DFT results

- monoclinic Ti₂N₂F [C2/c, monoclinic]: r2SCAN compression modulus 177 GPa
- hexagonal Tl₄Os₇Pr₂₃ [P6₃mc, hexagonal]: PBEsol compression modulus 61 GPa
- orthorhombic CdSbAs [I2₁2₁2₁, orthorhombic]: r2SCAN+rVV10 compression modulus 39 GPa
- orthorhombic CuTiB [Cmcm, orthorhombic]: r2SCAN compression modulus 194 GPa
- orthorhombic RuSiSe [Pmn2₁, orthorhombic]: r2SCAN+rVV10 compression modulus 156 GPa
- cubic CuLiSb [F-43m, cubic]: PBEsol compression modulus 67 GPa
- LuRuSi3 [Cmmm]: r2SCAN compression modulus 126 GPa
- monoclinic AuYLaLiO₆ [P2₁, monoclinic]: r2SCAN compression modulus 119 GPa
- GaSb [Pbam]: r2SCAN+rVV10 compression modulus 49 GPa [expt.: GaSb (zincblende, F-43m): bulk modulus = 56.3 GPa]
- L10 HgPt: r2SCAN compression modulus 164 GPa
- ZrSiTe [P4/nmm]: r2SCAN+D4 compression modulus 48 GPa [expt.: bulk modulus = 40.9 GPa (single crystal, high-pressure single-crystal X-ray diffraction)]
- LaPr4GaH4 [P-3m1]: PBEsol compression modulus 40 GPa
- CaGa2O4 [P21/c]: r2SCAN compression modulus 84 GPa
- Co2Fe4TeSe5 [Pmm2]: r2SCAN compression modulus 18 GPa
- rhombohedral InBiP₂S₆ [R3, rhombohedral]: r2SCAN compression modulus 12 GPa
- rhombohedral Cu₃K₂O₂I [R-3m, rhombohedral]: r2SCAN compression modulus 17 GPa
- cubic Hf₇SiO₁₆ [F-43m, cubic]: r2SCAN compression modulus 241 GPa
- tetragonal ScAuTe [P4/nmm, tetragonal]: r2SCAN compression modulus 81 GPa
- Tl2HgS4 [I-42m]: r2SCAN+rVV10 compression modulus 34 GPa
- tetragonal ordered Mg₀.₅Zn₀.₅O [P4/nmm, tetragonal]: r2SCAN compression modulus 179 GPa
- hexagonal ordered Zr₀.₅Ti₀.₅ [P-6m2, hexagonal]: r2SCAN compression modulus 93 GPa [expt.: Zr0.5Ti0.5 (alloy, P63/mmc): bulk modulus = 93.4 GPa (298 K, ultrasonic sound velocities)]
- hexagonal Na₂B₃C₃ [P6₃/mcm, hexagonal]: r2SCAN compression modulus 123 GPa
- orthorhombic ordered SnTe₀.₅Se₀.₅ [Pmc2₁, orthorhombic]: r2SCAN+rVV10 compression modulus 28 GPa
- Ga4Si [I4/m]: PBEsol compression modulus 64 GPa
- orthorhombic V₂Hf₂O₉ [Cmce, orthorhombic]: r2SCAN+U compression modulus 138 GPa
- orthorhombic VSm₂O₅ [Pnma, orthorhombic]: r2SCAN+U compression modulus 135 GPa
- orthorhombic NiLuSi [Pnma, orthorhombic]: r2SCAN compression modulus 131 GPa
- cubic AlSc₂O₄ [Fd-3m, cubic]: r2SCAN compression modulus 192 GPa
- orthorhombic Fe₂K₃O₄ [Fdd2, orthorhombic]: r2SCAN+U compression modulus 67 GPa
- Ca6FeN5 [C2]: r2SCAN compression modulus 71 GPa
- rhombohedral ordered WTe₀.₅Se₀.₇₅S₀.₇₅ [R3m, rhombohedral]: r2SCAN+rVV10 compression modulus 48 GPa
- monoclinic SnNa₂GeS₃ [Cm, monoclinic]: r2SCAN compression modulus 25 GPa